AsS2 (space group P21, #4)
functional: GW (G₀W₀@r²SCAN)
calculated widest DOS gap near the Fermi level E_F: 2.304 eV
calculated energy gap between occupied and unoccupied states: 2.304 eV

tetragonal SrHfO3 (space group I4/mcm), Bi substituting for Hf, 1 in 8
functional: DFT-PBEsol
calculated widest DOS gap near the Fermi level E_F: 2.041 eV
calculated energy gap between occupied and unoccupied states: 0.000 eV
experiment: undoped SrHfO3 (cubic perovskite, Pm-3m): band gap = 6.1 eV

Pb6SSe3Te2 (space group C2/m), neutral Pb interstitial, 36-atom cell
functional: B3LYP
calculated widest DOS gap near the Fermi level E_F: 0.974 eV
calculated energy gap between occupied and unoccupied states: 0.974 eV

gamma-Ge3N4 (space group Fd-3m, #227), Ti at the Ge position (6-fold site), 1 of 24 replaced
functional: DFT (LDA)
calculated widest DOS gap near the Fermi level E_F: 1.620 eV
calculated energy gap between occupied and unoccupied states: 1.620 eV

Cu2Ga2Se3Te (space group C2, #5), Al at the Ga position, 1 of 8 replaced
functional: DD-RSH-CAM
calculated widest DOS gap near the Fermi level E_F: 1.707 eV
calculated energy gap between occupied and unoccupied states: 1.707 eV

Pb5SnSSe5 (space group P1), neutral S-on-Se antisite (site 3 of 5), 36-atom cell
functional: HISS+SOC
calculated widest DOS gap near the Fermi level E_F: 0.432 eV
calculated energy gap between occupied and unoccupied states: 0.432 eV

Sr2ZnS3 (space group Pnma, #62), As at the S position (site 2 of 3), 1 of 24 replaced
functional: DD-r²SCANH
remark: doubtful
calculated widest DOS gap near the Fermi level E_F: 1.791 eV

cubic ZnS, Co at the Zn position, 1 of 27 replaced
functional: DFT (LDA)
calculated widest DOS gap near the Fermi level E_F: 0.645 eV
calculated energy gap between occupied and unoccupied states: 0.645 eV
experiment: undoped ZnS (β, F-43m): band gap = 3.6 eV (0 K)

Mg7NiO8 (space group P4/mmm, #123), neutral Mg vacancy defect (site 1 of 4), 32 atoms/cell
functional: BLYP+U
remark: doubtful
calculated widest DOS gap near the Fermi level E_F: 1.634 eV

SnGeO4 (space group I41md, #109), Sb at the Ge position, doped with 16.7% antimony
functional: DFT (r2SCAN)
calculated widest DOS gap near the Fermi level E_F: 1.379 eV
calculated energy gap between occupied and unoccupied states: 0.000 eV

Ga8Se5S3 (space group P3m1, #156), neutral Se vacancy defect (site 4 of 5), 48 atoms/cell
functional: r²SCAN+D3(BJ)
calculated widest DOS gap near the Fermi level E_F: 0.798 eV
calculated energy gap between occupied and unoccupied states: 0.798 eV

Fr2ScTlBr6 (space group Fm-3m, #225)
functional: HISS
calculated widest DOS gap near the Fermi level E_F: 5.064 eV
calculated energy gap between occupied and unoccupied states: 5.064 eV

Ba2Ca2As2O (space group I4/mmm, #139)
functional: DSH
calculated widest DOS gap near the Fermi level E_F: 1.381 eV
calculated energy gap between occupied and unoccupied states: 1.381 eV

Na2NbVS4 (space group P-6m2, #187), Hf at the vanadium position, 1 of 4 replaced
functional: DFT-PBEsol
calculated widest DOS gap near the Fermi level E_F: 0.336 eV
calculated energy gap between occupied and unoccupied states: 0.000 eV

HfZr2Pt4Sb4 (space group I-42m, #121), neutral Hf self-interstitial, 33 atoms/cell
functional: vdW-DF2
calculated widest DOS gap near the Fermi level E_F: 0.771 eV
calculated energy gap between occupied and unoccupied states: 0.000 eV

CdI2-type SiS2 (space group P-3m1, #164)
functional: DD-RSH-CAM
calculated widest DOS gap near the Fermi level E_F: 2.543 eV
calculated energy gap between occupied and unoccupied states: 2.543 eV

BeHg6Te7 (space group R3), neutral Be interstitial, 28-atom cell
functional: MVS
calculated widest DOS gap near the Fermi level E_F: 0.942 eV
calculated energy gap between occupied and unoccupied states: 0.942 eV

Cd7ZnS5Se3 (space group P3m1, #156), neutral S-on-Se antisite (site 3 of 3), 48 atoms/cell
functional: DFT-PBEsol
calculated widest DOS gap near the Fermi level E_F: 0.587 eV
calculated energy gap between occupied and unoccupied states: 0.587 eV

InGa7P6As2 (space group Cm), Al substituting for Ga (site 4 of 7), 14.3% Al
functional: rVV10
calculated widest DOS gap near the Fermi level E_F: 0.982 eV
calculated energy gap between occupied and unoccupied states: 0.982 eV

KNa2AsI6 (space group R3, #146), Sb at the As position, 1 of 4 replaced
functional: DFT-PBEsol
calculated widest DOS gap near the Fermi level E_F: 2.489 eV
calculated energy gap between occupied and unoccupied states: 2.489 eV

K2LiSb (space group Cmcm, #63)
functional: RS-DDH
calculated widest DOS gap near the Fermi level E_F: 1.710 eV
calculated energy gap between occupied and unoccupied states: 1.710 eV

titanite-type CaAlSiO4F, In at the Si position, 1 of 4 replaced
functional: r²SCAN+rVV10
calculated widest DOS gap near the Fermi level E_F: 4.553 eV
calculated energy gap between occupied and unoccupied states: 0.479 eV

SnTiF6 (space group C2/c, #15)
functional: DFT-PBEsol
calculated widest DOS gap near the Fermi level E_F: 2.759 eV
calculated energy gap between occupied and unoccupied states: 2.759 eV

Zr3Ni4Sb2As2 (space group Fmm2, #42)
functional: hybrid DFT (HSE06)
calculated widest DOS gap near the Fermi level E_F: 0.774 eV
calculated energy gap between occupied and unoccupied states: 0.774 eV

PtCuPS2 (space group Cmc21), neutral S vacancy (next to 2 Cu and 2 Pt), 30-atom cell
functional: HSE12
calculated widest DOS gap near the Fermi level E_F: 0.515 eV
calculated energy gap between occupied and unoccupied states: 0.515 eV

BeGaAlSe4 (space group I-4), In substituting for Al, 1 in 8
functional: hybrid DFT (HSE06)
calculated widest DOS gap near the Fermi level E_F: 2.637 eV
calculated energy gap between occupied and unoccupied states: 2.637 eV

stannite Cu2ZnGeSe4 (space group I-42m), Re substituting for Ge, 1 in 4
functional: HSE03
calculated widest DOS gap near the Fermi level E_F: 0.384 eV
calculated energy gap between occupied and unoccupied states: 0.384 eV
total spin moment m_s of the cell: 1 μ_B
largest on-site spin moment: 0.586 μ_B
experiment: undoped Cu2ZnGeSe4 (I-4): band gap = 1.38 eV (powder, diffuse reflectance)

Sr2RuAlO6 (space group Fm-3m, #225), neutral Al vacancy defect, 40 atoms/cell
functional: hybrid DFT (HSE06)
remark: not the ground state; doubtful
calculated widest DOS gap near the Fermi level E_F: 0.874 eV
calculated energy gap between occupied and unoccupied states: 0.874 eV
total spin moment m_s of the cell: 3 μ_B
largest on-site spin moment: 2.042 μ_B

Al2BP2As (space group I-4m2), Ge substituting for B, 1 in 5
functional: LAK
calculated widest DOS gap near the Fermi level E_F: 0.827 eV
calculated energy gap between occupied and unoccupied states: 0.100 eV

CuAlSe2 (space group P42/m, #84)
functional: DD-RSH-CAM
calculated widest DOS gap near the Fermi level E_F: 4.565 eV
calculated energy gap between occupied and unoccupied states: 4.565 eV
experiment: CuAlSe2 (chalcopyrite, I-42d): band gap = 2.67 eV (298 K)

LiScPdGe (space group F-43m, #216), Lu at the Sc position, doped with 25% lutetium
functional: hybrid DFT (HSE06)
calculated widest DOS gap near the Fermi level E_F: 0.730 eV
calculated energy gap between occupied and unoccupied states: 0.730 eV

Ag2CdSiS4 (space group Pmn21, #31), Se at the Cd position, 1 of 4 replaced
functional: RS-DDH
calculated widest DOS gap near the Fermi level E_F: 2.492 eV
calculated energy gap between occupied and unoccupied states: 2.492 eV
experiment: undoped Ag2CdSiS4 (Pmn21): band gap = 2.56 eV (powder, diffuse reflectance)